Computed values

| compound | space group | case | method | result | experiment |
|---|---|---|---|---|---|
| BaSiSb2O8 | C2/m | - | DFT-HSE06 | D_calc 5.021 g/cc; average nearest-neighbor distance 1.880 angstrom; a-axis length 8.358 angstrom; b-axis lattice constant 5.434 angstrom; length of lattice vector c 7.831 angstrom; β (conventional cell) 93.09 ° | - |
| InB₃P₄ | P-4m2 | - | DFT (LDA) | near-Fermi-level density of states (DOS, window half-width ≈ 0.2 eV) 0.080 states/eV per atom | - |
| Cu₃NbSe₄ | I-42m | - | DFT-r2SCAN | shear modulus (VRH average) 15.86 GPa; Hill Young's modulus E_H 44.29 GPa; elastic stiffness c11 86.38 GPa; elastic stiffness c12 63.91 GPa; elastic stiffness c13 62.19 GPa | - |
| zinc-blende CdSe | F-43m | +1.5% uniaxial strain along [111] | PET-OMAD-S (machine-learned potential) | volume per atom 28 Å3/atom | unstrained CdSe (P63mc): volume 28.05 Å³/atom (diffraction) |
| BaCa3Mg4P4H4 | I4mm | - | DFT-r2SCAN | theoretical band gap E_g 1.6 eV | - |
| Bi2O3 | P-421c | +1% uniaxial strain along [110] | HSEsol | theoretical band gap E_g 2.7 eV | unstrained Bi2O3 (β, P-421c): band gap 2.58 eV (indirect) |
| cubic Laves phase HfW₂ | - | - | DFT-r2SCAN | lowest optical phonon frequency at Γ (imaginary shown as negative) 133.6 cm⁻¹ | - |
| SnGeS₄ | P-42c | - | DFT-PBEsol | heat of formation -0.3 eV per atom | - |
| FePt6Ni | P4/mmm | +2% biaxial strain in the (001) plane | DFT (LDA) | net magnetic moment μ 0.6 Bohr magnetons per atom | - |
| orthorhombic ZnGeN₂ | - | +2% [001] uniaxial strain | PBEsol+D3(BJ) | theoretical band gap E_g 1.8 eV | unstrained ZnGeN2 (Pna21): band gap 3.2 eV (powder, diffuse reflectance at room temperature) |
| TiNb₃S₈ | P-3m1 | (0001)-plane biaxial strain: -1% | r²SCAN+D3(BJ) | a-axis length 6.676 angstrom; length of lattice vector c 5.872 angstrom; D_calc 4.271 g/cc; average nearest-neighbor distance 2.438 angstrom; shortest Ti–X distance (X in the first shell) 2.421 angstrom; longest Ti bond length in the first coordination shell 2.421 angstrom | - |
| Mg₅S₄Te | I-4 | - | DFT-HSE06 | volume per atom 24 Å3/atom | - |
| Ta₅Si₂C₇ | R3m | same cell size and shape as Ge₅Si₂C₇ | rev-vdW-DF2 | near-Fermi-level density of states (DOS, window half-width ≈ 0.4 eV) 0.691 states/eV per atom | - |
| BaRh₂Sn | P6₃/mmc | -3% (10-10) biaxial strain, out-of-plane dimension fixed | DFT-HSE06 | elastic strain energy 18.89 meV/atom; average of the two in-plane principal stresses (tension taken as positive) -4.448 GPa | - |
| In8As3Sb5 | C222 | -2.4% uniaxial strain along [100], other dimensions held | PET-OMat-S (machine-learned potential) | elastic strain energy 7.211 meV/atom; uniaxial normal stress (compression negative) -3.599 GPa | - |
| InF₃ | R-3c | same cell size and shape as IrF₃ | HSE06@PBE | theoretical band gap E_g 6.6 eV | - |